DFT results

* Mg3Zn2O5 [C2/m], (100) surface, 17.5 Å film: DFT-PBE average nearest-neighbor distance 2.058 angstrom, film thickness t from the outermost nuclear positions 16.34 angstrom, minimum interatomic distance 1.911 angstrom
* CoIrRu [#156], neutral antisite ruthenium on the cobalt sublattice, 27-atom supercell, referenced to the pure elements: SevenNet-l3i5 (machine-learned potential) formation energy E_f -0.16 eV
* GeSi₄C [#156]: PET-OMAD-S (machine-learned potential) volume per atom 17.0 Å³ per atom
* AlGaN₂ [#31]: HSE06@PBE calculated Eg (direct) 4.036 eV
* LuF₃ [#165], (0001) surface, d_slab = 3.4 Å: optB88-vdW calculated Eg (direct) 6.162 eV
* Co [#225], (111) surface, d_slab = 12.2 Å: DFT-PBE work function φ 5.00 eV [experiment: Co (fcc, Fm-3m): work function = 5 eV]
* NbTe₄ [#124]: PET-MAD-S 1.6 (machine-learned potential) volume per atom 30.4 Å³ per atom [experiment: volume = 27.67 Å³/atom (diffraction)]
* MgTe [#186]: HSE06@PBE calculated Eg (direct) 3.255 eV [experiment: MgTe (F-43m): band gap = 3.6 eV]
* ilmenite-type ZnTiO3 [R-3], (0001) surface, 13.8 Å film: DFT-r2SCAN ionization energy 6.69 eV
* Cd₃SeTe₂ [#44], (010) surface, d_slab = 20.2 Å: DFT-r2SCAN surface formation energy 0.26 J/m²
* MgKAs [#186]: revPBE+D3 (remark: doubtful: it includes the strain energy of another functional's geometry) enthalpy of formation -0.56 eV per atom
* Sn₂Si₅C [#111]: DFT-PBE enthalpy of formation 0.39 eV per atom
* Nb₃Ta₂HfN₆ [#8]: DFT-PBE mass density 11.35 g/cm³, average nearest-neighbor distance 2.192 angstrom, lattice constant a 16.33 angstrom, lattice parameter b 3.125 angstrom, unit-cell edge length c 5.470 angstrom, interaxial angle β in the conventional cell 108.8 deg
* CdGePAs [#160], sulfur at the arsenic position, site fraction 1/7: DFT-PBEsol substitutional energy -1.22 eV
* rock-salt NaF [Fm-3m]: GW (G0W0@PBEsol) calculated energy band gap 10.76 eV [experiment: band gap = 11.5 eV (approximate)]
* tetragonal WSi2 [I4/mmm]: DFT-r2SCAN density of electronic states g(E) within roughly 0.4 eV on either side of the Fermi level 0.098 states/eV per atom
* ZrHfO₄ [#59], (010) surface, d_slab = 7.1 Å: DFT-PBEsol ionization energy 5.85 eV
* InAlN2 [I-42d], Hg substituting for Al, 1 in 10: TPSS total magnetization of the cell 1 Bohr magnetons, largest on-site spin moment 0.118 Bohr magnetons
* GaCu₂BSe₄ [#82], (100) surface, d_slab = 13.3 Å: MACE-MPA-0 (machine-learned potential) surface formation energy 0.69 J/m²
* Zn₃MgO₄ [#156]: DFT-PBE lattice constant a 3.288 angstrom, unit-cell edge length c 10.50 angstrom
* BaMg2 [P63/mmc], (10-10) surface, 11.4 Å film: DFT-PBEsol density of electronic states g(E) within roughly 0.2 eV on either side of the Fermi level 0.974 states/eV per atom
* MoN [P63/mmc], (10-10) surface, 4.9 Å film: MACE-MPA-0 (machine-learned potential) surface formation energy 1.63 J/m²
* Sb₂Se₃ [#62], 2D sheet, 3-layer slab: HSE06@PBE electron affinity 4.02 eV [experiment: Sb2Se3 (Pnma): electron affinity = 4.15 eV]
* In₂SbAs [#115]: PBE0 calculated energy band gap 0.00 eV [experiment: InAs0.50Sb0.50 (alloy, zinc blende, F-43m): band gap = 0.11 eV (film, 5 K, magneto-infrared transmission)]